[GGA-PBEsol] tetragonal UPt2In intermetallic (I4/mmm, tetragonal): density of states within about 0.4 eV of the Fermi level = 1.614 states/eV per atom, shear modulus (Hill average) = 22.44 GPa, Young's modulus (Hill average) = 64.36 GPa, largest spin moment on one atom = 1.428 μB, Poisson's ratio (Hill average) = 0.434, longitudinal speed of sound in a polycrystal = 3.450 km/s
[r2SCAN+D3(BJ)] monoclinic C7H4F2Se (P21/m, monoclinic): density = 1.811 g/cm³, mean distance to the nearest neighbour = 1.234 Å, lattice constant a = 4.076 Å, lattice constant b = 12.78 Å, lattice constant c = 7.250 Å, β of the conventional cell = 95.03 °
[GGA-PBEsol] trigonal radium magnesium bismuth hydride (RaMgBiH) (P3m1, trigonal): volume = 27 Å³/atom
[optPBE-vdW] inverse Heusler CoFe2Si: formation energy = -0.3 eV/atom
[PET-MAD-S 1.6 (machine-learned potential)] orthorhombic Ga2Na2SeTe3 (Fmm2, orthorhombic): volume = 28 Å³/atom
[r2SCAN meta-GGA] trigonal Be2Cd2SeTe3 (P3m1, trigonal): elastic constant C13 = 30.25 GPa, elastic constant C33 = 117.1 GPa, elastic constant C44 = 18.57 GPa, Poisson's ratio (Hill average) = 0.330, longitudinal speed of sound in a polycrystal = 3.677 km/s, transverse speed of sound in a polycrystal = 1.853 km/s
[GLLB-SC] α′-Ga2S3 (Cc, monoclinic), +1.12% [001]/[010] shear strain: hole mass (harmonic mean over directions) = 0.912 m_e
[GGA-PBEsol] monoclinic InAl3Ga4As6Sb2 (Cm, monoclinic), +2.4% strain applied along the [100] axis (remark: doubtful: the gap is so narrow that the bands may be inverted): electron effective mass = 0.04 m_e
[PET-MAD-S 1.6 (machine-learned potential)] gamma-TeO2, -1% strain applied along the [001] axis: volume = 16 Å³/atom [expt.: unstrained TeO2 (P212121): volume 15.23 Å³/atom (diffraction)]
[r2SCAN meta-GGA] tetragonal Ru2Al3 intermetallic (I4/mmm, tetragonal), P = 2.5 GPa: change in volume = -1.237 %
[GGA-PBEsol] AuCu2Al (P4/mmm): volume = 14 Å³/atom
[GGA-PBEsol] tetragonal V7Ru intermetallic (I4/mmm, tetragonal), -1.5% strain applied along the [001] axis: volume = 13 Å³/atom